First-principles data

FeCoB2 (#31) was studied in r²SCAN, where its volume equals 7.8 A^3/atom.
Within LDA, a (100)-oriented NaCl-type CeN surface is found to have a surface energy γ of 1.22 J m-2.
langasite-type La3Ga5ZrO14 was studied in r²SCAN, where its B0 equals 134 GPa.
Pb2HfZrO6 (Cm) was studied in r²SCAN, where its net magnetic moment μ equals 0.00 μB/atom.
Mg2SiSe4 (#62) (compare: mixture) was studied in LDA against the same mixture relaxed again, where its energy above the competing phase assemblage in the local-density approximation equals -52 meV per atom.
Mg6TiO8 (#225) was studied in r²SCAN, where its crystal density equals 3.57 g/cm³, its decomposition energy ΔEd (compound minus competing phases) equals 32 meV per atom and its energy of cohesion equals 5.54 eV atom⁻¹.
ScCo2Al (#225) was studied in r²SCAN, where its volume equals 13.1 A^3/atom.
The (102) surface of MgAl2Te4 (I-4) was studied in r²SCAN, where its surface energy γ equals 0.45 J m-2.
Within r²SCAN, a (113)-oriented Th4NiGe8 surface (#25) (NM calculation) is found to have a surface energy γ of 1.10 J m-2.
Within r2SCAN+rVV10, CuGa3As2Se2 (#115) is found to have a net magnetic moment μ of 0.00 μB/atom.
Within r2SCAN+U, Co7O2(AsO6)(AsO4) (Imma) is found to have a crystal density of 5.57 g/cm³ and a decomposition energy ΔEd (compound minus competing phases) of -34 meV per atom.
Within r²SCAN, a (210)-oriented MnGa4 surface (#58) is found to have a surface energy γ of 0.64 J m-2.
K2AlH4F (#123) was studied in r²SCAN, where its shear modulus equals 15 GPa and its Young's modulus equals 37 GPa.
Within r2SCANh, Ca4Sn3O10 (#64) is found to have a volume of 13.5 A^3/atom.
NiNb2O6 (#136) was studied in r2SCAN+DMFT at 600 K, where its magnetic-ion share of the DMFT DOS at the gap edge where that share is smaller (0 if gapless or if a wide band sets the gap) equals 1 %.
XA-type Fe2CoSi was studied in r²SCAN, where its net magnetic moment μ equals 1.31 μB/atom. Measurements on it find a saturation moment per atom of 1.248 μB (inverse Heusler Xa (Hg2CuTi type)).
Within r²SCAN, Co2ZnSi (#225) is found to have a net magnetic moment μ of 0.00 μB/atom.
Within r²SCAN, a (11-20)-oriented AlN surface is found to have a surface energy γ of 2.51 J m-2.
Within PBEsol+DMFT at 600 K, paramagnetic, MgTi4N5 (#12) (double counting: following, bands: pbesol, kelvin: 600) is found to have a band gap of the paramagnetic state from DMFT of 0.0 eV, a DMFT mass enhancement of 1.18, a DMFT-calculated electronic heat capacity coefficient per f.u. of 9.9 mJ/(mol K²), a local magnetic moment at long times in dynamical mean-field theory of 0.07 Bohr magnetons and an instantaneous on-site magnetic moment m_inst (DMFT) of 1.407 Bohr magnetons.
Fe4CoGa (#156) was studied in r²SCAN, where its shear modulus equals 51 GPa and its Young's modulus equals 139 GPa.
Within r²SCAN, K3Cu3P2 (R-3m) is found to have a volume of 23.1 A^3/atom. When it is measured, the volume is 23.53 Å³/atom (diffraction).
La4Mo2O11 (#86) was studied in r²SCAN, where its volume equals 14.1 A^3/atom.
Ta5B6 (Cmmm) was studied in r²SCAN, where its net magnetic moment μ equals 0.00 μB/atom.
wurtz-stannite Ag2MnSnS4 was studied in r²SCAN, where its ΔEf equals -0.53 eV atom⁻¹.